Computed values

## rubidium calcium iodide RbCaI3 (Pnma)
PBE results
effective mass of electrons: 0.31 m0

## intermetallic Ni2CuSn (Fm-3m), under uniaxial strain of +1.2% in the [111] direction
PBE results
average volume per atom: 14 Å^3/atom
measured: unstrained Ni2CuSn (Fm-3m): volume = 13.05 Å³/atom (diffraction)

## indium gallium aluminum selenide InGa5Al2Se8 (P3m1), -1.5% biaxial strain parallel to (0001)
PBE+D3(BJ) results
average volume per atom: 25 Å^3/atom

## SrGaGeH (P3m1), -1% biaxial strain parallel to (10-10)
PBE results
remark: without LO-TO splitting
highest optical phonon frequency at Γ: 1108 cm^-1